With DFT-LDA, we obtain for Ba2BiNbO6 (space group No. 12) an average volume per atom of 15 Å^3/atom.
As measured, unstrained YN (Fm-3m) has a volume of 14.50 Å³/atom (diffraction). With r²SCAN, we obtain for rock-salt yttrium mononitride (space group No. 225) ((111) biaxial strain, ε = -1.5%) an average volume per atom of 14 Å^3/atom.
Calculations on Fe7Au9 (space group No. 139) with GGA-PBEsol (remark: not the ground state) yield an average volume per atom of 15 Å^3/atom.
Calculations on Ag2Se3 (space group No. 71) with r2SCAN+SOC yield an average volume per atom of 23 Å^3/atom.
Calculations on Pb7S6Te (space group No. 166) with r²SCAN yield an average volume per atom of 28 Å^3/atom.
Calculations on ZrPt4S4Se6 (space group No. 156) with r2SCAN+D3(BJ) yield an average volume per atom of 21 Å^3/atom.
Calculations on TiSn3S4Se4 (space group No. 6) with rev-vdW-DF2 yield an average volume per atom of 24 Å^3/atom.
With PET-OMAD-S (machine-learned potential), we obtain for Cu2B2S3Se (space group No. 5) (ordered C2 structure with 42% unlike-atom pairs) an average volume per atom of 14 Å^3/atom.